PET-OMat-S (machine-learned potential) gives CrVZrN3 [P3m1, #156] (remark: without LO-TO splitting) a highest phonon wavenumber at q = 0 (without LO–TO splitting) of 572 cm^-1.

GGA-PBEsol gives Ni2AgAl4 [R-3m, #166] (remark: without LO-TO splitting) a highest phonon wavenumber at q = 0 (without LO–TO splitting) of 328 cm^-1.

MACE-MPA-0 (machine-learned potential) predicts that Sr2PtGe [R3m, #160] (remark: without LO-TO splitting) has a highest phonon wavenumber at q = 0 (without LO–TO splitting) of 163 cm^-1.

rVV10 predicts that HfTiSe2Te2 [Cm, #8] (remark: without LO-TO splitting) has a highest phonon wavenumber at q = 0 (without LO–TO splitting) of 244 cm^-1.

GGA-PBEsol gives ZnPb3O4 [Amm2, #38] (remark: without LO-TO splitting) a highest phonon wavenumber at q = 0 (without LO–TO splitting) of 454 cm^-1.

rVV10 gives C10H14O4Pt [P-1, #2] (remark: without LO-TO splitting) a highest phonon wavenumber at q = 0 (without LO–TO splitting) of 3113 cm^-1.

SevenNet-l3i5 (machine-learned potential) predicts that Lu3NiGa2Al3 [P-62m, #189] (remark: without LO-TO splitting) has a highest phonon wavenumber at q = 0 (without LO–TO splitting) of 286 cm^-1.

vdW-DF3-opt1 predicts that ScBiO4 [Cmmm, #65] (remark: without LO-TO splitting) has a highest phonon wavenumber at q = 0 (without LO–TO splitting) of 665 cm^-1.

PET-MAD-S 1.6 (machine-learned potential) predicts that Ta4Mo3Ir [Pmmm] (remark: without LO-TO splitting) has a highest phonon wavenumber at q = 0 (without LO–TO splitting) of 239 cm^-1.

r2SCAN meta-GGA gives Al3PAs2 [I-4m2] (on the lattice of Ga3PAs2) (remark: without LO-TO splitting) a highest phonon wavenumber at q = 0 (without LO–TO splitting) of 439 cm^-1.

SevenNet-0 (machine-learned potential) gives Ti2RuAl2 [R3m, #160] (remark: without LO-TO splitting) a highest phonon wavenumber at q = 0 (without LO–TO splitting) of 371 cm^-1.

GGA-PBEsol gives Mg6Ir2Ag [P-3m1, #164] (remark: without LO-TO splitting) a highest phonon wavenumber at q = 0 (without LO–TO splitting) of 332 cm^-1.

r2SCAN meta-GGA predicts that cubic CsCdCl3 (remark: without LO-TO splitting) has a highest phonon wavenumber at q = 0 (without LO–TO splitting) of 235 cm^-1.

Experiment gives CaMoO4 (I41/a) a highest zone-centre phonon of 879 cm⁻¹ (spontaneous Raman). GGA-PBEsol predicts that scheelite-type CaMoO4 (remark: without LO-TO splitting) has a highest phonon wavenumber at q = 0 (without LO–TO splitting) of 874 cm^-1.

rVV10 gives CoC4N2H4F2 [Cmmm, #65] (remark: not the ground state; without LO-TO splitting) a highest phonon wavenumber at q = 0 (without LO–TO splitting) of 3183 cm^-1.

PET-MAD-S 1.6+D3(BJ) (machine-learned potential) gives CaPbF6 [R-3, #148] (remark: without LO-TO splitting) a highest phonon wavenumber at q = 0 (without LO–TO splitting) of 535 cm^-1.

GGA-PBEsol predicts that TaRuCoAl [Pmmm, #47] (remark: without LO-TO splitting) has a highest phonon wavenumber at q = 0 (without LO–TO splitting) of 372 cm^-1.

MACE-MPA-0 (machine-learned potential) predicts that Nb5Ge [P-62m] (remark: without LO-TO splitting) has a highest phonon wavenumber at q = 0 (without LO–TO splitting) of 192 cm^-1.

GGA-PBEsol predicts that Au2CuSb4 [R-3m] (remark: without LO-TO splitting) has a highest phonon wavenumber at q = 0 (without LO–TO splitting) of 161 cm^-1.

HSE06 hybrid DFT gives NbGeO4 [I-4] (remark: without LO-TO splitting) a highest phonon wavenumber at q = 0 (without LO–TO splitting) of 641 cm^-1.

MACE-MPA-0 (machine-learned potential) gives Pt5NiZn4 [P4/mmm] (remark: without LO-TO splitting) a highest phonon wavenumber at q = 0 (without LO–TO splitting) of 184 cm^-1.

optB88-vdW gives LaPo [Fm-3m, #225] (remark: without LO-TO splitting) a highest phonon wavenumber at q = 0 (without LO–TO splitting) of 125 cm^-1.

MACE-MPA-0 (machine-learned potential) gives Ag5Pd3 [P2/m] (remark: without LO-TO splitting) a highest phonon wavenumber at q = 0 (without LO–TO splitting) of 168 cm^-1.

Measurements on CClN (Pmmn) at ambient pressure find a highest zone-centre phonon of 2210 cm⁻¹ (polycrystal, 78 K, Raman). HSE06+D3 gives CClN [Pmmn, #59] (external pressure of 4.5 GPa) (remark: without LO-TO splitting) a highest phonon wavenumber at q = 0 (without LO–TO splitting) of 2369 cm^-1.